Calculated properties

rigid-ion Morse (force field) gives reidite (ZrSiO4) (+2.4% (001) biaxial strain) (remark: without LO-TO splitting) a highest zone-center phonon frequency of 871 cm-1. As measured, unstrained ZrSiO4 (I41/a) has a highest zone-centre phonon of 887 cm⁻¹ (298 K, Raman).

GGA-PBEsol gives double perovskite WMgBa2O6 in Fm-3m, no. 225 a lattice constant a of 8.072 Å, a density of 7.311 g/cm³ and a mean distance to the nearest neighbour of 2.135 Å. When it is measured, a = 8.098 Å.

MACE-MPA-0 (machine-learned potential) predicts that HfPdIn in P63/mmc has a formation energy of -0.5 eV/atom.

rVV10 gives V2HfS3Se3 in P3m1, no. 156 a density of states within about 0.2 eV of the Fermi level of 0.463 states/eV per atom, a spin polarisation near the Fermi level of 79.61 %, a shear modulus (Hill average) of 21.73 GPa, a Young's modulus (Hill average) of 55.08 GPa, an elastic constant C11 of 106.9 GPa and an elastic constant C12 of 35.44 GPa.

GGA-PBEsol gives AlB2P3 in P3m1 (at 12 GPa) a volume of 13 Å³/atom.

GGA-PBEsol predicts that MgV2O6 in C2/m (+0.8% biaxial strain in the (001) plane) (remark: doubtful: this method may have relaxed the cell to another structure than the given one; without LO-TO splitting) has a highest zone-center phonon frequency of 1001 cm-1. As measured, unstrained MgV2O6 (C2/m) has a highest zone-centre phonon of 925 cm⁻¹ (powder, Raman).

PET-OMAD-S (machine-learned potential) gives Cd2BaC3N6 in C2/m, no. 12 a transverse speed of sound in a polycrystal of 2.149 km/s and an elastic Debye temperature of 293.9 K.

RPA@r2SCAN predicts that GaZn2CaSi in I4mm, no. 107 (remark: doubtful: it includes the strain energy of another functional's geometry) has a formation energy of -0.3 eV/atom.

r²SCAN gives Ag2SrBaGe6 in Amm2, no. 38 a formation energy of -0.3 eV/atom.

HSE06+D3(BJ) gives Au2BrI in P-421m, no. 113 (remark: doubtful: it relaxed to a cell whose proportions differ from the given one's by over 8%) a computed smallest direct gap of 2.700 eV, a hole mass (harmonic mean over directions) of 0.506 m_e, a shear modulus (Hill average) of 6.61 GPa, a Young's modulus (Hill average) of 17.82 GPa, an elastic constant C11 of 24.94 GPa and an elastic constant C12 of 14.54 GPa.

HISS predicts that Pb2GeSn in R-3m (remark: without LO-TO splitting) has a highest zone-center phonon frequency of 248 cm-1.

r²SCAN predicts that Na2AsPS4 in P1, no. 1 has a volume of 23 Å³/atom.

GGA-PBEsol predicts that ZnO in R3m, no. 160 has a lowest optical phonon at the zone centre (negative if imaginary) of 81.26 cm⁻¹, a mean lattice thermal conductivity at 300 K of 40.44 W/(m K), a lattice thermal conductivity across the c axis at 300 K of 40.17 W/(m K), a lattice thermal conductivity along the c axis at 300 K of 40.96 W/(m K) and a mean lattice thermal conductivity at 300 K with a single isotope of each element of 44.82 W/(m K). In the lab, ZnO (P63mc) shows a thermal conductivity of 54 W/(m K) (300 K, handbook value) and a thermal conductivity of 54 W/(m K) (single crystal, along c, 300 K). In the lab, ZnO (wurtzite, P63mc) shows a thermal conductivity of 60 W/(m K) (in the basal plane).

rSCAN predicts that IrV3Zr2 in R-3m, no. 166 has a density of states within about 0.2 eV of the Fermi level of 0.560 states/eV per atom.

MACE-MPA-0 (machine-learned potential) gives Ta2CSi in Pmn21, no. 31 a bulk modulus of 204 GPa.

N12 gives AuV in P4/nmm, no. 129 (remark: doubtful) a volume of 15 Å³/atom.